Calculations on an ultrathin sheet of Mn1 P2 S6 Sn1 (space group C2) (1-layer) with DFT (LDA) yield an E_vac − E_CBM of 4.71 eV.

Calculations on a neutral O monovacancy in tetragonal GeO2 (supercell of 24 atoms, under germanium-rich conditions) with PBE+D3(BJ) (remark: doubtful: it includes the strain energy of another functional's geometry) yield an E_f of 1.94 eV.

Calculations on the (100) facet of Co1 Mg1 O2 (space group Pmn21) (t_film = 8.2 Å) with DFT-PBE (remark: not the ground state) yield an ionisation energy of 3.74 eV.

With RPBE, we obtain for the (0001) facet of 4H-Au (t_film = 12.0 Å) a work function of 5.05 eV. Experiment gives Au (phase not stated) a work function of 5.1 eV (clean surface in vacuum).

With DFT-PBEsol, we obtain for the (10-10) facet of C1 Hf2 O1 (space group R-3m) (t_film = 3.7 Å) a near-Fermi-level density of states (DOS, window half-width ≈ 0.2 eV) of 0.644 states/eV per atom.

Calculations on the (001) surface of Ge2Si3 (space group C2/m) (16.0 Å film, hydrogen-capped) with AM05 yield an ionisation energy of 4.57 eV.

With PET-MAD-S 1.6 (machine-learned potential), we obtain for a Zn dopant on a Li site (11-fold site) in Li2 Si1 (space group R-3m) (1 out of 16) a substitution energy E_sub of 0.46 eV.

With DFT-PBE, we obtain for ordered Hg0.2Zn0.8Te (space group R3m) an E_form of -0.39 eV atom⁻¹.

Calculations on Au1 Cu1 Sb2 (space group P-3m1) with DFT-PBEsol yield a volume of 20.9 A^3/atom.

Calculations on C1 Si3 Ti5 (space group P63/mcm) with DFT-PBEsol yield a near-Fermi-level density of states (DOS, window half-width ≈ 0.4 eV) of 0.564 states/eV per atom.

Calculations on ordered Hf1.5Zr1.5O (space group P321) with DFT-PBE yield a computed band gap of 0.00 eV.

Calculations on Ta3Nb3P4N2 (space group C2) with DFT-PBE yield an E_form of -0.79 eV atom⁻¹.

Calculations on the (010) facet of ordered PtGe0.5Si0.5 (space group Pmc21) (t_film = 6.0 Å) with DFT-PBEsol (remark: doubtful) yield a near-Fermi-level density of states (DOS, window half-width ≈ 0.2 eV) of 0.542 states/eV per atom.

Calculations on an ultrathin sheet of ordered MoTe0.5S0.5Se with HSE06@PBE yield a computed band gap of 1.83 eV.

Calculations on a neutral Se monovacancy in ordered MoS1.5Se0.5 (space group P3m1) (simulation box of 24 atoms) with r²SCAN0 yield a computed widest gap in the density of states around E_F of 1.623 eV and a computed electronic gap between occupied and empty levels of 1.623 eV. In experiments on MoS1.5Se0.5 (alloy, P63/mmc), the optical gap is 1.79 eV (1 layer, photoluminescence).

With revPBE, we obtain for a neutral Mg vacancy (site 1 of 2) in Mg6LuSc (space group P-6m2) (24-atom cell) a near-Fermi-level density of states (DOS, window half-width ≈ 0.4 eV) of 0.796 states/eV per atom.

Calculations on the (110) surface of NbCo2Al (space group P4/mmm) (3.9 Å film) with DFT (LDA) yield a work function of 4.08 eV.

With WC, we obtain for an Au dopant on a Mg site (site 1 of 2) in Ca1 H8 Mg3 (space group Immm) (1 out of 6) a computed widest gap in the density of states around E_F of 0.429 eV and a computed electronic gap between occupied and empty levels of 0.000 eV.

With hybrid DFT (HSE06), we obtain for a neutral Al vacancy (site 3 of 4) in InAl2N3 (space group P3m1) (48-atom cell) (remark: doubtful: the moment doesn't fit the electron count, so bands are partly filled on this k-mesh) a computed widest gap in the density of states around E_F of 1.679 eV, a computed electronic gap between occupied and empty levels of 0.000 eV, a total magnetic moment per cell of 2.006 μB and a largest atomic spin magnetic moment of 0.459 μB.

Calculations on the (11-20) facet of ordered Mg0.5Zn0.5O (space group P3m1) (t_film = 6.5 Å) with DFT (LDA) yield an ionisation energy of 6.07 eV.

With DFT (LDA), we obtain for a Ga dopant on a Sn site in ordered Sn0.25Si0.75C (space group P-43m) (1 out of 8) (remark: doubtful) a total magnetic moment per cell of 0.274 μB and a largest atomic spin magnetic moment of 0.013 μB.

Calculations on neutral O at an interstitial site in Ge3 Si2 Sn1 (space group P3m1) (simulation box of 24 atoms) with optB88-vdW yield a near-Fermi-level density of states (DOS, window half-width ≈ 0.4 eV) of 0.074 states/eV per atom.

With DFT-PBE, we obtain for Br1 Cl7 Li2 Mn1 Na4 (space group P42/mmc) (intermediate pair configuration) a total magnetic moment per cell of 10 μB, a largest atomic spin magnetic moment of 4.378 μB and a pair binding energy (negative = bound) of -0.008 eV.

With SevenNet-l3i5 (machine-learned potential), we obtain for Fe1 Ni4 Pt2 (space group R-3m) a bulk modulus K of 248 GPa.

With DFT-PBEsol, we obtain for a slab model of the (110) surface of Al1 Ti1 (roughly 8 Å in thickness, a {100} face of the cubic parent, outermost aluminum substituted with mercury) a work function of 4.25 eV.

Calculations on a neutral C monovacancy in C1 Mo1 Ti1 (space group P3m1) (27-atom cell, chemical potentials of the pure elements) with DFT-PBE yield an E_f of 2.19 eV.

Calculations on ordered PtSe0.25S1.75 (space group P3m1) with PBE+D3(BJ) (remark: doubtful: it relaxed to a cell whose proportions differ from the given one's by over 8%; without LO-TO splitting) yield a highest Γ-point phonon frequency of 351 1/cm.

Calculations on the (001) facet of O1 Se1 Zr1 (space group P213) (t_film = 11.6 Å) with DFT (LDA) (remark: doubtful: it includes the strain energy of another functional's geometry) yield an E_surf of 1.41 J m-2.

With PET-OMat-S (machine-learned potential), we obtain for the neutral Bi self-interstitial in half-Heusler YPtBi (24-atom cell, chemical potentials of the pure elements) an E_f of 3.60 eV.

With DFT (r2SCAN), we obtain for the (100) surface of YScInN3 (space group Imm2) (5.0 Å film) an E_surf of 2.57 J m-2.

With DFT-PBE, we obtain for Hf1 N2 Nb1 (space group P-6m2) a computed band gap of 0.00 eV.

With PET-OMat-S (machine-learned potential), we obtain for Ni1 Ru5 (space group Pmn21) a frequency of the lowest Γ-point optical mode (negative values denote imaginary frequencies) of 83.96 1/cm.